Simulation summary

We ran LDA on Cl2 Mn1 [P$\bar{3}$m1, trigonal] (lattice parameters set to TiCl$_{2}$ values) and found that its largest single-site spin moment (m$_{max}$) is 4.605 Bohr magnetons.

We ran AM05 on Ni2 O4 Si1 [Fd$\bar{3}$m, cubic] (biaxially strained by -1.2% in the (111) plane) and found that its net magnetic moment μ is 0.57 μB per atom.

When Al1 In2 O6 Sc1 [R3, rhombohedral] is calculated with PBE (remark: doubtful), the harmonic average of the effective mass of holes over crystal directions is 2.286 m₀.

When CuO [P42/mmc] (+2.4% uniaxial strain along [001], other dimensions held) is calculated with LDA, the lowest optical phonon frequency at Γ (imaginary shown as negative) is 173.9 cm^-1.

We ran HSE06 on rutile TiO$_{2}$ [P4$_{2}$/mnm, tetragonal] (biaxially strained by +0.75% in the (100) plane) and found that its calculated band gap is 3.32 eV. When unstrained TiO2 (rutile, P42/mnm) is measured, the band gap is 3.05 eV (298 K).

When Cl6 Cs2 Hf1 W1 [P$\bar{3}$m1, trigonal] is calculated with PET-MAD-S 1.6 (machine-learned potential), the G$_{Hill}$ is 14.27 GPa, the Hill Young's modulus E$_{H}$ is 35.81 GPa, the C11 is 28.86 GPa, the C12 is 12.40 GPa, the C13 is 19.42 GPa and the C33 is 92.89 GPa.

We ran LDA on S2 Se2 Sn1 Ti1 [P2/m, monoclinic] (biaxially strained by -3% in the (100) plane) and found that its density of states N(E) averaged over approximately E$_{F}$ ± 0.2 eV is 0.196 states/eV per atom.

We ran r2SCAN on Mo1 P1 [P6$_{3}$/mmc, hexagonal] and found that its mass per unit volume is 7.297 g cm⁻³, its average nearest-neighbour interatomic distance is 2.450 angstrom, its cell parameter a is 3.237 angstrom, its lattice parameter c is 12.73 angstrom and its ⟨d$_{NN}$⟩ (P site, 6-fold coordination) is 2.455 angstrom. Experiment gives Mo1 P1 (P-6m2) a density of 7.34 g/cm³.

We ran MS2 on In2AlPAs2 [Cm] (at 2 GPa) and found that its harmonic average of the effective mass of holes over crystal directions is 0.174 m₀.

We ran LDA on Br8 Cd1 Hg3 [P$\bar{4}$2m, tetragonal] (biaxially strained by -2% in the (001) plane) and found that its calculated direct gap E$_{g}$,dir is 1.301 eV.

When Te11Se [C2] is calculated with PBEsol, the cell parameter a is 14.86 angstrom, the b-axis lattice constant is 8.596 angstrom, the lattice parameter c is 5.903 angstrom, the mass per unit volume is 6.528 g cm⁻³, the average nearest-neighbour interatomic distance is 2.840 angstrom and the interaxial angle β in the conventional cell is 90.14 deg.

We ran PBE on Ca1 Cd2 Co9 [P4/mbm, tetragonal] and found that its volume per atom is 13.9 Å³/atom.

When GeSiCSn [R3m] is calculated with rev-vdW-DF2, the volume per atom is 18.4 Å³/atom.

When Ba2SnTiO6 [Fm-3m] (+2% biaxial strain in the (001) plane) is calculated with PBE0, the calculated band gap is 4.65 eV.

We ran revPBE on Ag1 In1 [C2/m, monoclinic] (remark: without LO-TO splitting) and found that its highest-frequency Γ mode without LO–TO splitting is 147 cm^-1.

When ScGaAl2N4 [P-42m] (+1.6% biaxial strain in the (001) plane, other dimensions held) is calculated with PBEsol, the average nearest-neighbour interatomic distance is 1.959 angstrom, the shortest N–neighbor distance in the first coordination shell is 1.934 angstrom and the longest N bond length in the first coordination shell is 2.071 angstrom.

We ran PBE+D3(BJ) on In1 Li1 O2 [P4/nmm, tetragonal] and found that its cell parameter a is 3.324 angstrom, its lattice parameter c is 8.366 angstrom, its mass per unit volume is 5.525 g cm⁻³, its average nearest-neighbour interatomic distance is 1.985 angstrom, its shortest In–neighbor distance in the first coordination shell is 1.974 angstrom and its longest In bond length in the first coordination shell is 2.384 angstrom.

When Co3 Cu3 Fe2 [P4mm, tetragonal] (biaxially strained by +2.4% in the (001) plane) is calculated with SevenNet-0 (machine-learned potential), the volume per atom is 11.5 Å³/atom.

When Br12 Cd1 Cs4 Pb3 [Im$\bar{3}$m, cubic] (+2.4% biaxial strain in (001), no Poisson relaxation) is calculated with PBEsol, the harmonic average of the effective mass of holes over crystal directions is 0.310 m₀, the strain energy per atom is 7.250 meV/atom and the mean in-plane stress σ$_{∥}$ (positive = tensile) is 1.234 GPa.

When Cd3 S5 Se1 Zn3 [Cm, monoclinic] is calculated with optB88-vdW (remark: doubtful: it includes the strain energy of another functional's geometry), the heat of formation is -0.88 eV per atom.

When YRu3Si2 [P6/mmm] (-1.5% biaxial strain in the (11-20) plane) is calculated with MACE-MPA-0 (machine-learned potential), the strain energy per atom is 6.183 meV/atom and the mean in-plane stress σ$_{∥}$ (positive = tensile) is -4.106 GPa.

When Pt1 S4 Zr1 [P2/m, monoclinic] is calculated with rev-vdW-DF2, the volume per atom is 20.3 Å³/atom.

When C1 Ge1 [P6$_{3}$/mmc, hexagonal] is calculated with PBE+D3(BJ), the volume per atom is 17.6 Å³/atom.

We ran PBE on N1 Nb1 [Fm$\bar{3}$m, cubic] and found that its volume per atom is 10.8 Å³/atom. In experiments on N1 Nb1 (Fm-3m), the volume is 10.50 Å³/atom (diffraction).

When Al1 As3 In2 [P3m1, trigonal] (lattice parameters set to In$_{2}$AlSb$_{3}$ values) is calculated with PBE, the lowest optical phonon frequency at Γ (imaginary shown as negative) is 28.83 cm^-1.

When HfZr2NbSi4 [Pmmm] is calculated with PBEsol, the heat of formation is -0.55 eV per atom.

We ran PBE on Co4 Nb1 Ta1 [P$\bar{6}$m2, hexagonal] (biaxially strained by +0.8% in the (0001) plane) and found that its density of states N(E) averaged over approximately E$_{F}$ ± 0.4 eV is 1.475 states/eV per atom, its spin polarisation near the Fermi level is -9.94 %, its largest single-site spin moment (m$_{max}$) is 0.933 Bohr magnetons, its strain energy per atom is 1.373 meV/atom and its mean in-plane stress σ$_{∥}$ (positive = tensile) is 3.022 GPa.

We ran r2SCAN on Bi1 Se2 Tl1 [R$\bar{3}$m, rhombohedral] (P = 6 GPa) and found that its volume per atom is 26.9 Å³/atom.

When Co2 Fe1 Mn1 Ni4 [Pmm2, orthorhombic] is calculated with AM05, the density of states N(E) averaged over approximately E$_{F}$ ± 0.2 eV is 1.121 states/eV per atom, the spin polarisation near the Fermi level is -1.72 % and the largest single-site spin moment (m$_{max}$) is 2.762 Bohr magnetons.

We ran PBEsol on Ge1 Sn1 [P6$_{3}$/mmc, hexagonal] (remark: doubtful: it relaxed to a cell whose proportions differ from the given one's by over 8%) and found that its volume per atom is 25.0 Å³/atom.

When Hf1 O6 Pb2 Ti1 [P4mm, tetragonal] (biaxially strained by -2% in the (001) plane) is calculated with PBE, the volume per atom is 14.0 Å³/atom.

When Fe2 Mn1 Ni9 [Cmmm, orthorhombic] is calculated with LAK, the calculated band gap is 0.00 eV.